Calculated properties

* Rb3V5O14 (P31m): r2SCAN+rVV10 volume per atom 15.2 Å3/atom; vs experiment: volume = 15.76 Å³/atom (296 K, diffraction)
* Na3NbO4 (R3m): r²SCAN theoretical minimum direct band gap 5.44 eV
* Ti2CN (R-3m): phonons alone in r2SCAN, at 300 K electron λ_mfp (300 K, r2SCAN) 7.0 nm
* CaICl (P3m1): r2SCAN, static, by perturbation theory powder-averaged static SHG coefficient 2.36 pm/V, largest static nonlinear optical coefficient d for parallel polarisations 3.56 pm/V
* CaB6N6Cl2 (P3): r2SCAN+rVV10 volume per atom 13.4 Å3/atom
* CdInGaS4 (R3m): HSE06+D3 net spin moment 0.00 μ_B/atom
* Rh3TlInSe2 (R-3m), temperature: 300: PET-OMAD, anharmonic (SCPH) (on a structure that the potential relaxed and DFT didn't) lowest static mode wavenumber in the superlattice at 300 K from SCPH using a machine-learned force field 38 cm⁻¹, static frequency of the softest cell-doubling mode at 300 K (SCPH, machine-learned potential) 39 cm⁻¹, σ^A(300 K) from SCPH using an ML potential 0.24, SCPH phonon free energy at 300 K using a machine learning interatomic potential -40.0 meV atom⁻¹, minimum T with no imaginary phonon modes (SCPH + MLIP) 0.0 K
* Sn4O(PO4)2 (I-4): an independent-particle absorption spectrum (r2SCAN, shifted to HSE06's gap) optical anisotropy Δn (589 nm) 0.033, refractive index at 589 nm 2.05, theoretical absorption onset relative to the band gap 0.18 eV
* Ca4ScRh6P6 (Im-3m): a learned potential, quasi-harmonic to first order, on a structure that the potential relaxed and DFT didn't direction-averaged linear CTE at 300 K (MLIP) 9.7 ppm/K, mean linear thermal expansion coefficient from 300 to 1000 K predicted by a machine-learning potential 10.4 ppm/K, MLIP-predicted mode-averaged Gruneisen parameter at T = 300 K 1.68, MLIP-predicted isochoric thermal pressure coefficient at 300 K 3.83 MPa/K, α_a(300 K) from a machine-learned interatomic potential 9.7 ppm/K, coefficient of thermal expansion in the b direction at 300 K calculated with a machine learning interatomic potential 9.7 ppm/K
* AcAg (Pm-3m): r²SCAN ħω_p (r²SCAN) 5.21 eV, r2SCAN resistivity of a square wire of width 8 nm at 300 K 28.1 μΩ·cm, phonon-limited resistivity at 77 K from the Ziman formula (r2SCAN) 4.13 μΩ·cm, r2SCAN phonon-limited TCR at 300 K 0.338 % per K, Drude relaxation time at 300 K 10.2 fs, r2SCAN electrical resistivity anisotropy ratio (max/min) 1
* K2CuAs (Cmcm): r2SCAN+rVV10 frequency of the lowest-lying optic mode at the zone centre 66 cm⁻¹, maximum phonon frequency ω_max at Γ (with NAC) 292 cm⁻¹
* CaMgIn (P-62m): r2SCAN, from the optical spectrum intraband plasma energy ħω_p 4.18 eV
* NiMnI4 (Imma): r2SCAN+U maximum local moment m_max 4.62 μB, μ_0M_s 0.00 T, ferromagnetic stabilization energy relative to the lowest competing magnetic order -5 meV per magnetic atom
* Be3Pt2Se5 (I-4m2): r²SCAN volume per atom 19.0 Å3/atom
* RuRh2H8 (P4/mmm): r²SCAN net spin moment 0.00 μ_B/atom
* SrCa3Pd (Pm-3m): r²SCAN formation energy from the elements -0.31 eV atom⁻¹
* AgI (P63/mmc): r²SCAN volume per atom 29.1 Å3/atom; vs experiment: AgI (P6mm): volume = 34.45 Å³/atom (diffraction)
* LaSBr (P4/nmm): r2SCAN+D4 formation energy from the elements -2.42 eV atom⁻¹
* Na3PO4 (Pnma): r2SCAN+rVV10 crystal density 2.52 g/cm^3, energy relative to the most stable decomposition products 24 meV atom⁻¹, atomisation energy per atom 4.67 eV atom⁻¹; vs experiment: Na3PO4 (P-421c): cohesive energy = 3550.7 kJ/mol (enthalpy of atomisation at 298.15 K)
* K3BiO4 (P2/c): r²SCAN net spin moment 0.00 μ_B/atom
* Li2ZnAl2O5 (P21): r²SCAN frequency of the lowest-lying optic mode at the zone centre 130 cm⁻¹, maximum phonon frequency ω_max at Γ (with NAC) 912 cm⁻¹
* TiMoP (P-62m): PBEsol, fully quasi-harmonic average linear CTE at 300 K from full quasi-harmonic PBEsol calculations 7.3 ppm/K
* Na4Bi2Te (I4/mmm): r²SCAN optical transmission window width above the lowest-energy plasmon 0.11 eV, spectral bandwidth of optical hyperbolicity 2.41 eV, a* -8, lowest of the three principal plasma energies 0.25 eV, Q_LSP (−ε′/ε″) at 633 nm 2.28, reflectance at 633 nm 67 %
* Tl4O (P-3m1), wavelength: 633, thickness: 10: r2SCAN, from the optical spectrum intraband plasma energy ħω_p 5.55 eV